Computed values

Q: What does TPSS give for Li5TaO5 [C2/m] (+1.5% uniaxial strain along [100], other dimensions held)?
A: The calculated min. direct gap is 3.990 eV.

Task: estimate the DFT-LDA result for barium strontium ruthenium oxide (BaSrRu2O6) [Fm-3m] (-1% biaxial strain in the (111) plane).
Answer: DOS within ~0.2 eV of EF 0.799 states/eV per atom, DOS spin polarization near EF 7.05 % and largest on-site spin moment 0.649 μ_B

Task: estimate the r2SCAN meta-GGA result for silicon nitride [P6_3/m] (at 15 GPa, started as P63).
Answer: lattice parameter a 7.465 Å, cell length c 2.858 Å, crystallographic density Dx 3.378 g/cm³, ⟨dNN⟩ 1.702 Å and minimum nearest-neighbour distance for Si 1.700 Å
Experiment gives Si3N4 (β (hP14), P63/m) at ambient pressure a = 7.608, c = 2.911 Å. Experiment gives Si3N4 (β, P63/m) at ambient pressure a density of 3.2 g/cm³ (whisker).

Task: estimate the DFT (PBEsol) result for SnGeN2 [Ima2] (+1% biaxial strain in the (001) plane).
Answer: mean atomic volume 14.0 Å³ per atom

Q: What does DFT (PBEsol) give for magnesium cadmium iron oxide (Mg2CdFeO4) [P4/mmm] (at 5 GPa)?
A: The mean atomic volume is 11.1 Å³ per atom.

Q: What does DFT (PBEsol) give for hafnium zirconium nitride (HfZr2N3) [P-3m1]?
A: The B0 is 276 GPa.

Q: What does DFT (PBEsol) give for lead tin sulfide (PbSn3S8) [Cmmm]?
A: The heat of formation is -0.15 eV atom⁻¹.

Task: estimate the DFT (PBEsol) result for L12 CuNi3 (at 6 GPa).
Answer: lattice parameter a 3.455 Å, crystallographic density Dx 9.647 g/cm³, ⟨dNN⟩ 2.443 Å, shortest Ni–neighbor distance in the first coordination shell 2.443 Å, longest Ni–neighbour distance in the first coordination sphere 2.443 Å and change in cell volume -2.621 %

Task: estimate the DFT (PBEsol) result for In2PSb [P3m1].
Answer: lowest optical phonon frequency at Γ (imaginary shown as negative) 32.53 1/cm

Task: estimate the PBE+D3(BJ) result for NbWS3Se [C2/m].
Answer: mean atomic volume 18.7 Å³ per atom

Q: What does PET-OMat-S (machine-learned potential) give for Mn3PdFe3 [R3] (remark: without LO-TO splitting)?
A: The top zone-centre optical mode is 229 1/cm.

Q: What does r2SCAN meta-GGA give for SnSiC2 [R3m]?
A: The direction-averaged hole mass mh (harmonic mean) is 0.402 m_e.

Q: What does PBE+D3(BJ) give for In4TeSeS2 [P3m1] (+1.5% biaxial strain in the (0001) plane, other dimensions held)?
A: The ⟨dNN⟩ is 2.668 Å, the shortest S–neighbor distance in the first coordination shell is 2.594 Å and the longest S–neighbour distance in the first coordination sphere is 2.596 Å.

Q: What does DFT (PBEsol) give for hafnium silicate [Pmmm] (at 5 GPa)?
A: The mean atomic volume is 10.1 Å³ per atom.
In the lab, HfSiO4 (I41/amd) at ambient pressure shows a volume of 10.73 Å³/atom (diffraction).

Task: estimate the PBE+D3(BJ) result for tungsten ruthenium oxide (WRuO4) [P-6m2].
Answer: calculated band gap Eg 0.00 eV

Task: estimate the MACE-MPA-0 (machine-learned potential) result for intermetallic Ru2FeSn [Fm-3m].
Answer: VRH shear modulus G 79.85 GPa, Hill Young's modulus EH 210.8 GPa, C11 273.5 GPa, C12 155.9 GPa, C44 98.01 GPa and Voigt-Reuss-Hill Poisson ratio ν_VRH 0.320

Q: What does DFT-LDA give for YAg2AlH8 [I-4]?
A: The calculated min. direct gap is 0.726 eV.

Task: estimate the DFT (PBEsol) result for NaInPI [R3m].
Answer: lattice parameter a 4.108 Å, cell length c 22.10 Å, crystallographic density Dx 4.560 g/cm³ and ⟨dNN⟩ 2.830 Å

Q: What does DFT (PBEsol) give for gallium aluminum antimonide (Ga5AlSb6) [Pm]?
A: The calculated min. direct gap is 0.149 eV.

Q: What does r2SCAN meta-GGA give for InBAsSb [Pmm2]?
A: The lattice parameter a is 3.460 Å, the cell parameter along the b axis is 4.072 Å, the cell length c is 6.488 Å, the crystallographic density Dx is 5.855 g/cm³ and the ⟨dNN⟩ is 2.298 Å.

Q: What does r2SCAN meta-GGA give for iron cobalt oxide (FeCoO2) [R-3m]?
A: The DOS within ~0.4 eV of EF is 0.685 states/eV per atom, the DOS spin polarization near EF is -98.50 % and the largest on-site spin moment is 3.814 μ_B.

Q: What does TPSS give for intermetallic AgCuSn2 [P-6m2] (remark: doubtful: it includes the strain energy of another functional's geometry)?
A: The heat of formation is 0.02 eV atom⁻¹.

Task: estimate the MS2 result for a two-dimensional crystal of chromium(III) chloride (-1.5% biaxial strain in its plane).
Answer: calculated band gap Eg 2.95 eV

Q: What does SevenNet-l3i5 (machine-learned potential) give for intermetallic LaPt5 [P6/mmm] (-1.5% biaxial strain in the (0001) plane)?
A: The E(ε) − E(0) is 7.776 meV atom⁻¹ and the mean biaxial stress (tension positive) is -4.498 GPa.

Task: estimate the DFT (PBE) result for TiPbCSn [P3m1].
Answer: crystallographic density Dx 7.470 g/cm³, ⟨dNN⟩ 2.427 Å, lattice parameter a 3.478 Å, cell length c 16.37 Å and mean radius of the first coordination shell around the titanium site 2.968 Å

Task: estimate the DFT (PBE) result for In2NAs [P3m1] (-0.5% biaxial strain in the (0001) plane).
Answer: calculated band gap Eg 0.00 eV

Q: What does PBE+D3(BJ) give for InGa2N2As [P3m1] (-3% biaxial strain in the (11-20) plane)?
A: The DOS within ~0.2 eV of EF is 0.106 states/eV per atom.

Task: estimate the MACE-MPA-0 (machine-learned potential) result for Al4B4N7As [Pmm2] (remark: doubtful: it includes the strain energy of another functional's geometry).
Answer: heat of formation -0.55 eV atom⁻¹

Task: estimate the MACE-MPA-0 (machine-learned potential) result for Sr3HfZrO7 [I4mm].
Answer: mean atomic volume 15.2 Å³ per atom

Q: What does GW (G0W0@PBE) give for 3R-copper indium oxide?
A: The calculated min. direct gap is 1.636 eV.

Task: estimate the DFT (PBE) result for intermetallic La2CoIn5Ga5 [I-4m2] (-1% biaxial strain in the (100) plane).
Answer: mean atomic volume 23.5 Å³ per atom

Q: What does DFT (PBE) give for LuScSi2O7 [C2]?
A: The direction-averaged hole mass mh (harmonic mean) is 2.748 m_e.